DFT results

Compound	Symmetry	Theory	Remark	Formation energy [eV atom⁻¹]	experimental value
GeLi2S3	Cc	r²SCAN+rVV10	doubtful: it includes the strain energy of another functional's geometry	-1.09	-
ordered WSe1.5S0.5	R3m	r²SCAN+D3(BJ)	-	-0.70	-
Nb2S5	Pmm2	MACE-MPA-0 (machine-learned potential)	-	-0.56	-
Co3PtS2Si	R-3m	PET-OMat-S (machine-learned potential)	-	-0.09	-
Cl2Cu	P4/mmm	LDA	-	-0.46	Cl2Cu (C2/m): formation enthalpy -220.1 kJ/mol (298 K)
Li2TaNbO6	R-3	LDA	-	-3.00	-
CdNiV3O10	C2/m	PBE+U	-	-1.91	-
ordered Zr0.5Ti0.5O2	P-4m2	PBE	-	-3.11	ZrTiO4 (alloy, Pbcn): formation enthalpy -2024 kJ/mol (298.15 K, oxide-melt solution calorimetry)
AlPt	R-3m	MACE-MPA-0 (machine-learned potential)	-	-0.77	AlPt (P213): formation enthalpy -199.9 kJ/mol (quoted from the de Boer and Pretorius compilations)
CdO2Sn	Cmc21	rVV10	-	-1.25	-
C2SiZr	P3m1	PET-OMAD-S (machine-learned potential)	-	-0.05	-
V4GaS8	F-43m	LDA	doubtful: it includes the strain energy of another functional's geometry	-1.07	-
CsMnO2Tl	C2/m	PBE+U	-	-1.47	-
HfMoN3Ti	P3m1	PBEsol	-	-1.40	-
YTaO4	I41md	PBE	-	-3.20	YTaO4 (M' monoclinic, P2/c): formation enthalpy -2067 kJ/mol (powder, 298 K, oxide melt solution calorimetry with literature oxide enthalpies)
O3ScY	R-3	MACE-MPA-0 (machine-learned potential)	-	-3.66	-
BGa2N4Sc	P3m1	PBE	doubtful: it includes the strain energy of another functional's geometry	-0.74	-
LaYS3	P3m1	PBEsol	-	-2.11	-
CoMn2Ni	P4/mmm	TPSS	-	-0.06	-
Co3Pd2PtSi3	Amm2	WC	doubtful: it includes the strain energy of another functional's geometry	-0.54	-
AsAu2PPb	Amm2	PBE	-	-0.07	-
Nb2O5	P2/m	PBE	-	-2.69	formation enthalpy -1902 kJ/mol (α, 298 K)
ordered InP0.25As0.25Sb0.5	R3m	r2SCAN	doubtful: it includes the strain energy of another functional's geometry	-0.26	-
ReS2Te2V	P-6m2	PBE+D3(BJ)	-	-0.42	-
ordered In0.75Ga0.25Sb0.25As0.75	Pmm2	PBEsol	-	-0.16	-
NbSe2Te6W3	Pm	LDA	doubtful: it includes the strain energy of another functional's geometry	-0.31	-
OSTi	F-43m	PBE	-	-1.36	-
NiRh5Ti4	P4/mmm	r2SCAN	-	-0.70	-
tetragonal CsI3Pb	-	PBE	doubtful: it includes the strain energy of another functional's geometry	-1.15	CsI3Pb (Pnma): formation enthalpy -538.9 kJ/mol (solution calorimetry in DMSO)
CaFe2Mg2O5	Cm	PBE+U	-	-2.46	-
HfS4Sn	P3m1	PBE+D3(BJ)	-	-1.11	-
ReS4W	P-3m1	SevenNet-l3i5 (machine-learned potential)	doubtful: it includes the strain energy of another functional's geometry	-0.54	-